Li₇Pt₂ (space group P3̄m1) by r2SCAN → enthalpy of formation -0.4 eV atom⁻¹
Ba₂VWO₆ (space group Fm3̄m) by r2SCAN → enthalpy of formation -2.9 eV atom⁻¹
Mg₃Fe₉Cr₄O₂₄ (space group P1) by r2SCAN → enthalpy of formation -2.0 eV atom⁻¹
LuSbO₄ (space group P2/c) by r2SCANh → enthalpy of formation -2.6 eV atom⁻¹
Cs2NaFeCl6 (space group R3m) by r2SCAN+U+rVV10 → enthalpy of formation -1.8 eV atom⁻¹
MoBrCl2 (space group Cmc21) by r2SCAN+rVV10 → enthalpy of formation -1.1 eV atom⁻¹
LiCu₃O₄ (space group Pm3̄n) by r2SCAN → enthalpy of formation -1.0 eV atom⁻¹
LaTiTaO6 (space group P312) by r2SCAN → enthalpy of formation -3.5 eV atom⁻¹
Ce₂Ni₂Sn (space group Immm) by PBE → enthalpy of formation -0.5 eV atom⁻¹
Ag2BaGeSe4 (space group I222) by r2SCAN+rVV10 → enthalpy of formation -0.8 eV atom⁻¹
Pd9In (space group C2) by PBE → enthalpy of formation -0.2 eV atom⁻¹ [experiment: Pd0.9In0.1 (alloy, Fm-3m): formation enthalpy -22.61 kJ/mol (320 K, liquid-tin solution calorimetry)]
Nb₃N (space group R3̄c) by r2SCAN → enthalpy of formation -0.7 eV atom⁻¹
Cr₂O₃Cl₃ (space group Cc) by r2SCAN+rVV10 → enthalpy of formation -1.6 eV atom⁻¹
Sr₇Mn₇O₁₉ (space group P2/m) by r2SCAN+U → enthalpy of formation -2.6 eV atom⁻¹
BeB₄C₂N₂ (space group P1) by r2SCAN → enthalpy of formation -0.6 eV atom⁻¹
TiTaGaC (space group P6₃mc) by PBE → enthalpy of formation -0.7 eV atom⁻¹
Tl₃VO₄ (space group P4₁) by r2SCAN → enthalpy of formation -1.7 eV atom⁻¹
Cs4Ag4Te3Cl2 (space group P3m1) by r2SCAN → enthalpy of formation -1.1 eV atom⁻¹
Ca₃MgB₁₆O₂₈ (space group Pm) by r2SCAN → enthalpy of formation -2.7 eV atom⁻¹
Cd₂B₂O₅ (space group P1̄) by r2SCAN+rVV10 → enthalpy of formation -2.1 eV atom⁻¹
Sc3Ti2VSi3 (space group Pmmn) by PBE → enthalpy of formation -0.7 eV atom⁻¹
RbLaS₂ (space group R3̄m) by PBE → enthalpy of formation -1.9 eV atom⁻¹
Co₂(CO₃)Br₂ (space group C2) by r2SCAN+rVV10 → enthalpy of formation -1.0 eV atom⁻¹
KNaSeF6 (space group R3) by r2SCAN → enthalpy of formation -2.3 eV atom⁻¹
Th₂Pt₅In₄ (space group I4/mmm) by r2SCAN → enthalpy of formation -0.8 eV atom⁻¹
NaCuNb₂O₆ (space group R3) by r2SCAN → enthalpy of formation -2.4 eV atom⁻¹
YBiS₃ (space group Pnma) by HSE06+D3 → enthalpy of formation -1.4 eV atom⁻¹
Heusler Co₂HfSn (space group Fm3̄m) by r2SCAN → enthalpy of formation -0.4 eV atom⁻¹
InSnTe (space group R3̄m) by r2SCAN+rVV10 → enthalpy of formation -0.3 eV atom⁻¹
LaZrO2N (space group P212121) by HSE06+D3 → enthalpy of formation -3.0 eV atom⁻¹
LiTaWO₆ (space group Cmm2) by r2SCAN → enthalpy of formation -2.6 eV atom⁻¹
Li₂TiP₂ (space group P3̄m1) by r2SCAN → enthalpy of formation -0.9 eV atom⁻¹